{"formula": "Au2HgSiTe4", "sg": "I-42m", "xc": "r2SCAN meta-GGA", "volumetric mass density [g/cm^3]": 7.596, "⟨dNN⟩ [angstrom]": 2.644, "cell length a [angstrom]": 6.353, "lattice parameter c [angstrom]": 12.27, "⟨d⟩ from the Au site to its 4 NNs [angstrom]": 2.724}
{"formula": "RbK₃S₂", "sg": "P-4m2", "xc": "r2SCAN meta-GGA", "volumetric mass density [g/cm^3]": 2.095, "⟨dNN⟩ [angstrom]": 3.240, "cell length a [angstrom]": 5.308, "lattice parameter c [angstrom]": 7.506, "⟨d⟩ from the S site to its 8 NNs [angstrom]": 3.251}
{"formula": "BaAu3In", "sg": "I4mm", "xc": "r2SCAN meta-GGA", "volumetric mass density [g/cm^3]": 10.90, "⟨dNN⟩ [angstrom]": 2.879, "cell length a [angstrom]": 5.061, "lattice parameter c [angstrom]": 10.03, "mean radius of the first coordination shell around the gold site [angstrom]": 2.790}
{"formula": "SrAg₃Si₂", "sg": "P6/mmm", "xc": "r2SCAN meta-GGA", "volumetric mass density [g/cm^3]": 6.434, "⟨dNN⟩ [angstrom]": 2.768, "cell length a [angstrom]": 5.845, "lattice parameter c [angstrom]": 4.077, "⟨d⟩ from the Ag site to its 4 NNs [angstrom]": 2.646}
{"formula": "NbPt", "sg": "P4/mmm", "xc": "r2SCAN meta-GGA", "volumetric mass density [g/cm^3]": 14.80, "⟨dNN⟩ [angstrom]": 2.804, "cell length a [angstrom]": 2.804, "lattice parameter c [angstrom]": 4.109, "⟨d⟩ from the Pt site to its 12 NNs [angstrom]": 2.838}
{"formula": "ScAgCuGa", "sg": "F-43m", "xc": "r2SCAN meta-GGA", "volumetric mass density [g/cm^3]": 7.397, "⟨dNN⟩ [angstrom]": 2.753, "cell length a [angstrom]": 6.357, "⟨d⟩ from the Ga site to its 8 NNs [angstrom]": 2.753}
{"formula": "YGaAlAs₃", "sg": "C222₁", "xc": "r2SCAN meta-GGA", "volumetric mass density [g/cm^3]": 4.330, "⟨dNN⟩ [angstrom]": 2.524, "cell length a [angstrom]": 6.070, "unit cell dimension b [angstrom]": 17.41, "lattice parameter c [angstrom]": 5.958, "⟨d⟩ from the Y site to its 4 NNs [angstrom]": 2.770}
{"formula": "Tl₃VSe₄", "sg": "I-43m", "xc": "r2SCAN meta-GGA", "volumetric mass density [g/cm^3]": 6.794, "⟨dNN⟩ [angstrom]": 2.624, "cell length a [angstrom]": 7.825, "mean nearest-neighbor distance dNN(Se) [angstrom]": 2.282}
{"formula": "CsBaN3O6", "sg": "R3", "xc": "r2SCAN meta-GGA", "volumetric mass density [g/cm^3]": 3.251, "⟨dNN⟩ [angstrom]": 1.581, "cell length a [angstrom]": 7.878, "lattice parameter c [angstrom]": 11.64, "⟨d⟩ from the Ba site to its 9 NNs [angstrom]": 2.843}
{"formula": "MoNi₄", "sg": "R-3m", "xc": "r2SCAN meta-GGA", "volumetric mass density [g/cm^3]": 9.358, "⟨dNN⟩ [angstrom]": 2.482, "cell length a [angstrom]": 2.566, "lattice parameter c [angstrom]": 30.89, "⟨d⟩ from the Ni site to its 12 NNs [angstrom]": 2.538}
{"formula": "KAg2YCl6", "sg": "R-3", "xc": "r2SCAN meta-GGA", "volumetric mass density [g/cm^3]": 3.083, "⟨dNN⟩ [angstrom]": 2.716, "cell length a [angstrom]": 6.824, "lattice parameter c [angstrom]": 22.30, "⟨d⟩ from the Y site to its 6 NNs [angstrom]": 2.653}
{"formula": "CsCl-type CsH", "sg": "Pm-3m", "xc": "HSE06 hybrid DFT", "volumetric mass density [g/cm^3]": 3.952, "⟨dNN⟩ [angstrom]": 3.319, "cell length a [angstrom]": 3.832, "⟨d⟩ from the Cs site to its 8 NNs [angstrom]": 3.319, "measured": "a = 3.82 Å (powder, 100 K); CsH (cubic, Fm-3m): density 3.41 g/cm³"}
{"formula": "AlClBrI", "sg": "P2₁/m", "xc": "HSE06+D3", "volumetric mass density [g/cm^3]": 2.755, "⟨dNN⟩ [angstrom]": 2.207, "cell length a [angstrom]": 6.947, "unit cell dimension b [angstrom]": 7.247, "lattice parameter c [angstrom]": 7.349, "angle between the a and c axes of the conventional cell [°]": 118.7}
{"formula": "Be₂Cd₂STe₃", "sg": "Pmm2", "xc": "r2SCAN meta-GGA", "volumetric mass density [g/cm^3]": 5.238, "⟨dNN⟩ [angstrom]": 2.515, "cell length a [angstrom]": 4.107, "unit cell dimension b [angstrom]": 4.175, "lattice parameter c [angstrom]": 12.16, "⟨d⟩ from the Cd site to its 4 NNs [angstrom]": 2.729}
{"formula": "NaZr₂SbTe₂", "sg": "R-3m", "xc": "r2SCAN meta-GGA", "volumetric mass density [g/cm^3]": 5.891, "⟨dNN⟩ [angstrom]": 2.966, "cell length a [angstrom]": 4.168, "lattice parameter c [angstrom]": 32.74, "⟨d⟩ from the Sb site to its 6 NNs [angstrom]": 2.872}
{"formula": "V₇Ru", "sg": "Im-3m", "xc": "r2SCAN meta-GGA", "volumetric mass density [g/cm^3]": 7.210, "⟨dNN⟩ [angstrom]": 2.577, "cell length a [angstrom]": 5.952, "⟨d⟩ from the Ru site to its 8 NNs [angstrom]": 2.577}